Computed values

With r2SCAN0, we obtain for O12 Tl6 W1 in R-3 a calculated minimum direct band gap of 2.378 eV.
With HSE06+D3, we obtain for fluorine in Cmce a calculated minimum direct band gap of 6.555 eV.
Calculations on CsNa2AsO4 in I-42m with DD-RSH-CAM yield a calculated minimum direct band gap of 7.566 eV.
With r2SCAN+D3(BJ), we obtain for Ga1 O3 Sb1 in P4mm a calculated minimum direct band gap of 2.595 eV.
With HSE03, we obtain for Ag2 Ca1 S2 in P-3m1 a calculated minimum direct band gap of 1.653 eV, a hole conductivity effective mass (directional harmonic mean) of 0.461 m_e and a median of the optical transition energies of 6.162 eV.
With hybrid DFT (HSE06), we obtain for Hg3 Se3 Te4 Zn4 in R3m (+2% (0001) biaxial strain) a calculated minimum direct band gap of 0.329 eV.
With hybrid DFT (HSE06), we obtain for SrB2PbSe6 in R-3 a calculated minimum direct band gap of 0.441 eV.
Calculations on C16H4F6P2O2 in P-1 with HSE06+D3(BJ) yield a calculated minimum direct band gap of 2.267 eV, a Hill-averaged shear modulus G_H of 4.60 GPa, a modulus of elasticity (Hill average) of 12.09 GPa and a Poisson's ratio (Hill) of 0.315.
Calculations on Ba2 La1 O6 Ta1 in P2_1/c with mBEEF yield a calculated minimum direct band gap of 4.219 eV.
With hybrid DFT (HSE06), we obtain for Ni1 O6 Y2 Zn1 in R-3 a calculated minimum direct band gap of 2.985 eV and a hole conductivity effective mass (directional harmonic mean) of 1.381 m_e.
With LAK, we obtain for Ba3Zr2O7 in I4/mmm a calculated minimum direct band gap of 3.991 eV.
Calculations on Cs1 La1 O1 Te1 in R3m with HSEsol yield a calculated minimum direct band gap of 1.384 eV.
Calculations on I1 Li6 O5 P1 in F-43m (+2% (001) biaxial strain) with GW (G0W0 from HSE06) yield a calculated minimum direct band gap of 8.188 eV.
Calculations on hexagonal tungsten trioxide in P6/mmm (+2.25% shear, axes [1-100] and [0001]) with SOGGA yield a calculated minimum direct band gap of 1.343 eV. When unstrained WO3 (P21/c) is measured, the smallest direct gap is 3.5 eV (direct optical gap, photoelectrochemical).
Calculations on SrLi2O2 in I41/amd with revPBE0 yield a calculated minimum direct band gap of 5.557 eV.
With hybrid DFT (HSE06), we obtain for In2B2Al3As7 in R3m (-3% biaxial strain in the (0001) plane) a calculated minimum direct band gap of 0.194 eV.
With DSH, we obtain for wurtzite BeO in P63mc (+3.6% shear strain between [11-20] and [1-100]) a calculated minimum direct band gap of 11.43 eV. As measured, unstrained BeO (P63mc) has a band gap of 10.59 eV (ground-state structure, not zinc-blende; at Γ).
With SOGGA, we obtain for RbCl in R3m a calculated minimum direct band gap of 4.636 eV. Experiment gives RbCl (rocksalt, Fm-3m) a band gap of 8.2 eV (80 K, direct, Γ15(3/2)-Γ1 interband threshold, optical absorption).
Calculations on In1 La1 Se1 Te1 in Pm (at the lattice parameters of LaAlTeSe) with M06-HF (remark: doubtful: a control may not isolate what it is meant to, or may not be quite as described) yield a calculated minimum direct band gap of 4.910 eV.
With DFT (r2SCAN), we obtain for GaAlAs2 in P-4m2 (+5.4% shear strain between [100] and [001]) a calculated minimum direct band gap of 1.358 eV.
With PBEsol+D3(BJ), we obtain for Al2 As1 Ga2 P3 in P3m1 a calculated minimum direct band gap of 1.377 eV.
With hybrid DFT (HSE06), we obtain for RbK7O4 in Imm2 a calculated minimum direct band gap of 1.818 eV.
Calculations on Ca1 La2 Nb2 O9 in I4/mmm with PBE0 yield a calculated minimum direct band gap of 4.005 eV.
With B3PW91, we obtain for β-vanadium pentoxide in P2_1/m a calculated minimum direct band gap of 3.437 eV. In experiments on V2O5 (Pmmn), the smallest direct gap is 2.3 eV (powder, diffuse reflectance).